[r2SCAN+rVV10] α-NaOH (Cmcm): volume = 10 Å³/atom; vs experiment: NaOH (P21/m): volume = 10.98 Å³/atom (diffraction)
[r2SCAN meta-GGA] CaHf4O9 (P-1): density = 9.00 g/cc, energy relative to the most stable decomposition products = 8 meV atom⁻¹, atomization energy per atom = 7.56 eV per atom
[r2SCAN, against HSE06's band edges] LiGa2Al3O8 (P4_332), H interstitial defect: depth of the donor charge transition level from the CBM = 1.36 eV, defect acceptor level above the valence band edge = 4.56 eV, distance of the deepest charge transition level from the closer band edge = 1.36 eV, ΔE_form(H_i, q = +1, E_F = E_VBM) for a H2 gas reservoir = -1.85 eV
[r2SCAN meta-GGA] TiSb2 (112) surface (I4/mcm): surface energy per unit area = 0.8 J m-2
[r2SCAN meta-GGA] pyrochlore Y2Hf2O7 (Fd-3m), (331) surface: surface energy per unit area = 1.3 J m-2
[r2SCAN meta-GGA] BaCu2SnSeS3 (Ama2): formation energy from the elements = -0.9 eV per atom
[r2SCAN meta-GGA] KSc9Zr4O2 (P-6m2): volume = 22 Å³/atom
[r2SCAN+U] Ba2NdFe3O9 (P-3c1): density = 6.65 g/cc
[r2SCAN meta-GGA] ZnBe3Te4 (Pmn21): density = 5.21 g/cc, energy relative to the most stable decomposition products = 13 meV atom⁻¹, atomization energy per atom = 3.22 eV per atom
[r2SCAN meta-GGA] YCu4Al8 (I4/mmm): net magnetization = 0.0 Bohr magnetons per atom
[RPBE] Mo2Ni3Si (0001) surface (P6_3/mmc): E_ad of N using RPBE = -0.60 eV, E_ad of O using RPBE = -0.74 eV, RPBE adsorption energy difference E_ads(N) − E_ads(O) = 0.13 eV
[r2SCAN+rVV10] SiO2 (C2/m), nonmagnetic calculation: formation energy from the elements = -3.0 eV per atom; vs experiment: SiO2 (P3221): formation enthalpy = -910.6 kJ/mol (298.15 K, CODATA key value)
[r2SCAN+rVV10] Ta3Ru8Al3Sn2 (P4/mmm), (201) surface: surface energy per unit area = 3.0 J m-2
[r2SCAN meta-GGA] Mo2GeB2 (I-4m2): formation energy from the elements = -0.2 eV per atom
[r2SCAN meta-GGA] Mn5Co3B32 (P2/m) (remark: the magnetic order is undecided): max. atomic moment = 0.79 Bohr magnetons, μ_0M_s = 0.22 T, magnitude of the spin polarization at the Fermi level = 31 %, energy gain of the FM state over the most stable alternative spin configuration = -3 meV per magnetic atom
[the study of doping limits (r2SCAN, against HSE06's band edges)] cubic GaSb: p-type doping limit relative to the valence band maximum = -0.84 eV, n-type dopability limit below the conduction-band minimum (CBM) = -0.27 eV